ZrBeSi (P63/mmc), -1% biaxial strain parallel to (11-20) by PET-MAD-S 1.6 (machine-learned potential) => average volume per atom 14.3 Å³/atom
Ti2CN (R-3m), uniaxially strained by +0.8% along [0001] by PET-MAD-S 1.6 (machine-learned potential) => average volume per atom 9.9 Å³/atom
InGaPAs (R3m), +1.5% uniaxial strain along [11-20] by DFT (PBE) => average volume per atom 25.3 Å³/atom
cryolite-type sodium hexafluoroscandate, +1% biaxial strain parallel to (001) by PET-OMat-S (machine-learned potential) => average volume per atom 13.8 Å³/atom [observed: unstrained Na3ScF6 (P21/c): volume = 13.20 Å³/atom (diffraction)]
CaNaO2 (P4/mmm) by DFT (PBEsol) => average volume per atom 13.3 Å³/atom
Ba2ZrSnO6 (Fm-3m) by DFT (PBE) => average volume per atom 14.8 Å³/atom
SnSi5C6 (P3m1), +1.5% biaxial strain in the (10-10) plane by PET-MAD-S 1.6 (machine-learned potential) => average volume per atom 11.6 Å³/atom
TiNbN2 (Imma) by MACE-MPA-0 (machine-learned potential) => average volume per atom 10.2 Å³/atom
Ti8CN3 (C222), 8 GPa by DFT (PBEsol) => average volume per atom 12.0 Å³/atom
MnCoNi6 (P4/mmm), uniaxially strained by +3% along [001] by MEAM (force field) => average volume per atom 11.2 Å³/atom
WSSe (P3m1), uniaxially strained by +1.5% along [11-20] by PBE+D3(BJ) => average volume per atom 18.8 Å³/atom
LuBi2 (Cmce) by DFT (PBEsol) => average volume per atom 28.3 Å³/atom
Ni3AgAl4 (Cmmm), +1.5% biaxial strain parallel to (001) by DFT (PBEsol) => average volume per atom 12.9 Å³/atom
Al2PAs (R3m), -2% biaxial strain parallel to (0001) by GFN1-xTB (tight binding) => average volume per atom 20.9 Å³/atom
TiWCo6 (P4/mmm) by EAM (force field) => average volume per atom 12.5 Å³/atom
4H-SiC (P63mc), +2.25% biaxial strain in the (0001) plane by vdW-DF-C09 => average volume per atom 11.0 Å³/atom [observed: unstrained SiC (51-layer polytype, R3m): volume = 10.34 Å³/atom (diffraction)]
CuGaO2 (copper(I) gallium oxide) (Cmc21), 10 GPa by DFT (PBEsol) => average volume per atom 10.6 Å³/atom [observed: CuGaO2 (R-3m) at ambient pressure: volume = 11.32 Å³/atom (diffraction)]
CuPbAl2S5 (P3m1) by rev-vdW-DF2 => average volume per atom 18.8 Å³/atom
Ga7AlP3As5 (Cm) by DFT (PBE) => average volume per atom 22.6 Å³/atom
SrBaZr2O6 (P4/mmm) by DFT (PBE) => average volume per atom 14.8 Å³/atom
AlB3N4 (Imm2), 8 GPa by PET-OMAD-S+D3(BJ) (machine-learned potential) => average volume per atom 8.3 Å³/atom
CoCu (Cmmm), 6 GPa by EAM (force field) => average volume per atom 11.2 Å³/atom
ZrHfSi2 (Pmmm) by PET-OMat-S (machine-learned potential) => average volume per atom 18.0 Å³/atom
CsScHf2O6 (P4/mmm) by MACE-MPA-0 (machine-learned potential) => average volume per atom 14.0 Å³/atom
Zr2Nb3C2N3 (I4mm), -1.5% biaxial strain parallel to (100) by DFT (r2SCAN) => average volume per atom 11.5 Å³/atom
merenskyite (palladium ditelluride), +2.4% biaxial strain parallel to (0001) by CHGNet 0.3.0 (machine-learned potential) => average volume per atom 25.8 Å³/atom [observed: unstrained PdTe2 (P-3m1): volume = 23.90 Å³/atom (113 K, diffraction)]
YTaO4 (yttrium orthotantalate) (P21), +2.4% biaxial strain parallel to (001) by PET-OMat-S+D3(BJ) (machine-learned potential) => average volume per atom 12.2 Å³/atom [observed: unstrained YTaO4 (P2/c): volume = 12.21 Å³/atom (diffraction)]
MnCl2 (C2/m), -2% biaxial strain in the (001) plane by rev-vdW-DF2 => average volume per atom 21.7 Å³/atom
CoVO4 (Cmmm) by vdW-DF-C09 => average volume per atom 9.1 Å³/atom
AuAlPt2F12 (P-1) by DFT (PBEsol) => average volume per atom 13.3 Å³/atom
TaWMo2N2 (P21/m), uniaxially strained by -1.5% along [100] by SevenNet-0 (machine-learned potential) => average volume per atom 12.3 Å³/atom
BaSrGa4Te8 (C2), uniaxially strained by -0.75% along [001] by PET-OMat-S (machine-learned potential) => average volume per atom 35.1 Å³/atom